We ran DFT-r2SCAN on Fe4Pt9Au3 (P4/mmm) and found that its largest atomic moment is 3.63 μB, its magnetisation is 0.00 T, its size of the spin polarisation at Fermi level is 0.0 % and its lead of parallel spins over the best other order is -72 meV per magnetic atom.
When the Gd-Mg-Ru compound Gd2Mg3Ru (P4/mmm, No. 123) is calculated with DFT-r2SCAN, the volume is 24.0 Å³/atom.
When V2Ni21B6 (vanadium nickel boride) (Fm-3m, No. 225) is calculated with DFT-r2SCAN, the density is 8.40 g/cm³, the energy above competing phases is 6 meV/atom, the cohesive energy is 5.24 eV/atom and the states at Fermi level is 0.71 per eV per atom.
We ran DFT-r2SCAN on the Pd-Pb-Bi compound Pd2Pb13Bi2 (I4/mmm, No. 139) and found that its energy of formation is -0.05 eV/atom.
We ran r²SCAN+U on CoCr2O8 (cobalt chromium oxide) (P-1, No. 2) and found that its volume is 13.2 Å³/atom.
We ran DFT (LDA) on Mn2PtO6 (manganese platinum oxide) (C2/m, No. 12) and found that its largest atomic moment is 2.15 μB, its magnetisation is 0.00 T and its lead of parallel spins over the best other order is -67 meV per magnetic atom.
We ran DFT-r2SCAN on TiMnFe2Co4 (I4/mmm) and found that its largest atomic moment is 3.38 μB, its magnetisation is 1.80 T, its size of the spin polarisation at Fermi level is 50 % and its lead of parallel spins over the best other order is 175 meV per magnetic atom.
Measurements on TaNi3 (Pmmn) find a volume of 12.34 Å³/atom (diffraction). We ran DFT-r2SCAN on TaNi3 (Pmmn) and found that its volume is 12.0 Å³/atom.